Calculated properties

At the r²SCAN level, FrCs₂I₃Cl₆ (C2/m) shows a mean clamped-ion dielectric constant of 3.216 and an orientationally averaged refractive index in the long-wavelength limit of 1.793. According to SCAN, GeSi₇ (P-4m2) (ε_biax = +4.5% in the (001) plane) (remark: doubtful: so small a gap may close between the k-points) has a calculated Eg of 0.02 eV. According to r2SCAN+D3(BJ), LaCuS₂ (P3m1) (under 2 GPa) has a low-frequency dielectric constant of 14.0. According to DD-RSH-CAM, half-Heusler TiIrSb (+2.4% [110] uniaxial strain, lateral dimensions fixed) has a calculated Eg of 1.48 eV. Experiment gives unstrained TiIrSb (F-43m) an optical gap of 2.4 eV (diffuse reflectance). At the PBEsol+DMFT level, FeCo3 (R-3m) shows a max. long-lived d moment (PM state) of 1.666 μB, a largest unscreened (instantaneous) d-shell local moment of 2.341 μB and a m*/m_band of 2.592. At the GGA-PBEsol level, hexagonal close-packed titanium (under uniaxial strain of -0.8% in the [1-100] direction) shows an electrical resistivity at 300 K of 48.4 micro-ohm cm. When unstrained Ti (P63/mmc) is measured, the resistivity is 43 μΩ cm (295 K, bulk pure metal). According to GGA-PBEsol, ZrIrBi (F-43m) (remark: doubtful: two programs disagree under PBEsol) has a calculated lowest direct band-gap energy E_dir of 0.399 eV. At the GGA-PBEsol level, AuBiOTe (Cmme) (under 4.5 GPa) shows a DOS within ~0.2 eV of EF of 0.025 states/eV per atom. According to r²SCAN, Rh₄GaAlSn₂ (Pmmm) has a DOS within ~0.2 eV of EF of 0.353 states/eV per atom, a G_VRH of 58.64 GPa, a Young's modulus E in the Hill approximation of 159.1 GPa, a Poisson's ratio νH in the Hill approximation of 0.357, a speed of sound (longitudinal, polycrystalline) of 5.085 km/s and a transverse wave speed cT in a polycrystalline solid of 2.401 km/s. According to r2SCAN+D3(BJ), Ba₃Y₂S₆ (I4/mmm) has a lowest ω_opt(Γ) (< 0 if imaginary) of 11.69 cm⁻¹, a mean clamped-ion dielectric constant of 4.809 and an orientationally averaged refractive index in the long-wavelength limit of 2.193. At the GGA-PBEsol level, In₃GaAlSb₅ (Cm) shows a G_VRH of 23.79 GPa, a Young's modulus E in the Hill approximation of 60.88 GPa, a Poisson's ratio νH in the Hill approximation of 0.280, a calculated Vickers hardness (empirical relation) of 3.592 GPa, a speed of sound (longitudinal, polycrystalline) of 3.789 km/s and a transverse wave speed cT in a polycrystalline solid of 2.096 km/s. According to HSE06, NaAlAsH (P6₃mc) has a formation energy of -0.52 eV atom⁻¹.